At the vdW-DF-C09 level, cesium mercury telluride (Cs2HgTe) [No. 225] shows an average volume per atom of 40.5 Å^3/atom.
At the LDA level, WMoV2O8 [Cmmm] shows an average volume per atom of 10.0 Å^3/atom.
In experiments on BiF3 (Fm-3m), the volume is 12.09 Å³/atom (295 K, diffraction). At the GGA-PBE level, α-BiF3 shows an average volume per atom of 12.1 Å^3/atom.
At the r²SCAN level, SnGeC14 [No. 115] shows an average volume per atom of 7.7 Å^3/atom.
At the GGA-PBEsol level, sodium lanthanum nickel silicide (NaLaNi4Si2) [No. 187] shows an average volume per atom of 17.0 Å^3/atom.
According to SevenNet-0 (machine-learned potential), indium gallium nitride (InGa2N3) [No. 146] (biaxially strained by -1.2% in the (0001) plane) has an average volume per atom of 12.9 Å^3/atom.
At the LDA level, 3R-MoSe2 (biaxially strained by -2% in the (0001) plane) shows an average volume per atom of 18.9 Å^3/atom.
At the r²SCAN level, Ga3PAs2 [No. 119] shows an average volume per atom of 22.1 Å^3/atom.
According to PET-MAD-S 1.6 (machine-learned potential), barium zirconium titanium oxide (Ba2ZrTiO6) [No. 123] (biaxially strained by -1% in the (110) plane) has an average volume per atom of 13.6 Å^3/atom.
At the LAK level, In3GaTe2Se2 [No. 5] (ε_[001] = -1.6%, uniaxial) shows an average volume per atom of 34.6 Å^3/atom.
According to PET-OMat-S (machine-learned potential), lutetium silver sulfide (LuAgS2) [No. 141] has an average volume per atom of 21.4 Å^3/atom.
In experiments on Cu (Fm-3m) at ambient pressure, the volume is 11.50 Å³/atom (diffraction). At the LDA level, Cu (pressure: 9 GPa) shows an average volume per atom of 10.6 Å^3/atom.
At the r2SCAN+D3(BJ) level, Al2NP [P-6m2] shows an average volume per atom of 20.6 Å^3/atom.
According to r²SCAN, lithium barium tantalum oxide (Li2BaTa2O7) [No. 139] has an average volume per atom of 12.0 Å^3/atom.
When InAs (F-43m) is measured, the volume is 27.79 Å³/atom (diffraction). According to GFN1-xTB (tight binding), WZ InAs has an average volume per atom of 28.1 Å^3/atom.
Measurements on MgO (Fm-3m) find a volume of 9.35 Å³/atom (300 K, diffraction). At the GGA-PBE level, magnesium oxide (MgO) [No. 136] shows an average volume per atom of 12.7 Å^3/atom.